First-principles data

At the HSE06 level, Ta2Ge in I4/mmm shows a computed band gap of 0.00 eV. When Ta2Ge (phase not stated) is measured, the band gap is 0 eV (a metal, no gap).
According to HSE06, Sc4SbS4 in I4/m has a computed band gap of 0.00 eV.
At the HSE06 level, ZnAl2Se4 in I-42m (+1% biaxial strain in the (110) plane) shows a volume of 24.6 Å³ per atom. Measurements on unstrained ZnAl2Se4 (I-4) find a volume of 23.58 Å³/atom (diffraction).
At the PET-OMat-S (machine-learned potential) level, CoCrF6 in R-3 (remark: not the ground state) shows a bulk modulus of 37 GPa.
According to GFN1-xTB (tight binding), ordered Al0.6Ga0.4As in R3m has an elastic constant C44 of 25.36 GPa, a Poisson's ratio (Hill average) of 0.299, a Vickers hardness (empirical estimate) of 4.370 GPa, a longitudinal speed of sound in a polycrystal of 4.805 km/s, a transverse speed of sound in a polycrystal of 2.573 km/s and an elastic Debye temperature of 302.6 K.
At the PET-MAD-S 1.6 (machine-learned potential) level, Pb3Zn2Te5 in I-4m2 shows an energy of formation of -0.34 eV per atom.
At the HSE06 level, Eu6STe5 in C2/m (remark: doubtful: it includes the strain energy of another functional's geometry) shows an energy of formation of -1.93 eV per atom.
At the r2SCAN level, ScLa in P-6m2 shows an energy of formation of 0.13 eV per atom.
At the PBEsol level, CuAu-type CuInS2 (+3% biaxial strain in the (100) plane) shows an energy relative to the unstrained cell of 14.75 meV/atom and a mean in-plane stress, positive in tension of 3.734 GPa.
According to HSE06, Na2MnSnCl6 in R3 has a volume of 25.9 Å³ per atom.
At the r2SCAN+SOC level, Ca3Li2Zn2P4 in P-3m1 shows a mean electron mass of 0.20 electron masses.
At the r2SCANh level, Li4BaSb2 in R-3m (on the lattice of Li4BaAs2) shows a computed smallest direct gap of 1.602 eV.